Calculated properties

Q: What does r²SCAN give for B19 AuCd [Pmma]?
A: The formation energy per atom is -0.21 eV atom⁻¹.
When AuCd (phase not stated) is measured, the formation enthalpy is -9.28 kcal/mol (298.15 K).

Task: estimate the PET-OMat-S (machine-learned potential) result for CaPdRhP2 [I-4m2].
Answer: formation energy per atom -0.88 eV atom⁻¹

Task: estimate the DFT-LDA result for Zr2Ta2CoIrSi4 [C222] (remark: doubtful: it includes the strain energy of another functional's geometry).
Answer: formation energy per atom -0.52 eV atom⁻¹

Task: estimate the GGA-PBEsol result for LaTaC2 [R-3m].
Answer: formation energy per atom -0.24 eV atom⁻¹

Task: estimate the MS0 result for Ta8Ga [I4/mmm].
Answer: formation energy per atom -0.05 eV atom⁻¹

Task: estimate the r²SCAN result for CsNa2As [Fm-3m].
Answer: formation energy per atom -0.41 eV atom⁻¹

Q: What does r²SCAN give for W2IrNi [Pmmm]?
A: The formation energy per atom is -0.09 eV atom⁻¹.

Q: What does DFT-LDA give for La5C [R-3m] (remark: doubtful: it includes the strain energy of another functional's geometry)?
A: The formation energy per atom is -0.02 eV atom⁻¹.

Task: estimate the BLYP result for SrPdCuZn [R3m].
Answer: formation energy per atom -0.53 eV atom⁻¹

Task: estimate the RPA@r2SCAN result for IrAl [P4/mmm].
Answer: formation energy per atom -0.99 eV atom⁻¹
In the lab, IrAl (Pm-3m) shows a formation enthalpy of -185.5 kJ/mol, or -0.9613 eV/atom (powder, direct synthesis calorimetry).

Task: estimate the GGA-PBEsol result for Ca3Al4Ga2 [P-62m].
Answer: formation energy per atom -0.37 eV atom⁻¹

Q: What does r²SCAN give for ordered BaHf0.5Ti0.5RhP2 [C222]?
A: The formation energy per atom is -1.22 eV atom⁻¹.

Task: estimate the HSE result for MgCd2HgTe4 [P-42m].
Answer: formation energy per atom -0.63 eV atom⁻¹

Task: estimate the HSE result for SrAg5In [I-4m2] (remark: doubtful: it includes the strain energy of another functional's geometry).
Answer: formation energy per atom -0.20 eV atom⁻¹

Q: What does DFT-LDA give for InBiO4 [Cmmm]?
A: The formation energy per atom is -1.49 eV atom⁻¹.

Q: What does GGA-PBEsol give for Pb2SbBr [R-3m]?
A: The formation energy per atom is -0.39 eV atom⁻¹.

Task: estimate the LAK result for Zr8Fe3Ni [P422] (remark: doubtful: it includes the strain energy of another functional's geometry).
Answer: formation energy per atom 0.14 eV atom⁻¹

Task: estimate the HSE result for ScAl2N3 [Imm2].
Answer: formation energy per atom -1.50 eV atom⁻¹

Q: What does r2SCAN+rVV10 give for Pt2S2ClF3 [P1]?
A: The formation energy per atom is -1.00 eV atom⁻¹.

Q: What does r²SCAN give for CaCu2Ag2 [I4/mmm]?
A: The formation energy per atom is -0.05 eV atom⁻¹.

Q: What does HSE give for TiNbSb [I4mm]?
A: The formation energy per atom is -0.43 eV atom⁻¹.

Q: What does GGA-PBEsol give for Ca3AsF3 [P2_1/m]?
A: The formation energy per atom is -2.82 eV atom⁻¹.

Task: estimate the PET-OMat-S (machine-learned potential) result for Hf2Nb2CN3 [Pmm2].
Answer: formation energy per atom -1.25 eV atom⁻¹

Task: estimate the r2SCAN+SOC result for Pd2PtSn4 [C2/m] (remark: doubtful: it includes the strain energy of another functional's geometry).
Answer: formation energy per atom -0.46 eV atom⁻¹

Task: estimate the MACE-MPA-0 (machine-learned potential) result for CoRh4Al5 [P4/m].
Answer: formation energy per atom -1.00 eV atom⁻¹

Task: estimate the GGA-PBEsol result for TaTiVCu [Ama2].
Answer: formation energy per atom 0.03 eV atom⁻¹

Q: What does r²SCAN give for Ni2AuIn2 [P3m1]?
A: The formation energy per atom is -0.17 eV atom⁻¹.

Task: estimate the r²SCAN result for AgCu5 [Pmmm].
Answer: formation energy per atom 0.06 eV atom⁻¹

Task: estimate the GGA-PBEsol result for Ti2WNi [P4/mmm].
Answer: formation energy per atom -0.22 eV atom⁻¹

Q: What does GGA-PBEsol give for CdGePAs [I2_12_12_1]?
A: The formation energy per atom is -0.07 eV atom⁻¹.

Task: estimate the PET-MAD-S 1.6 (machine-learned potential) result for AlGeP [P3m1].
Answer: formation energy per atom -0.43 eV atom⁻¹

Task: estimate the optB86b-vdW result for VPdNi [P-6m2].
Answer: formation energy per atom -0.14 eV atom⁻¹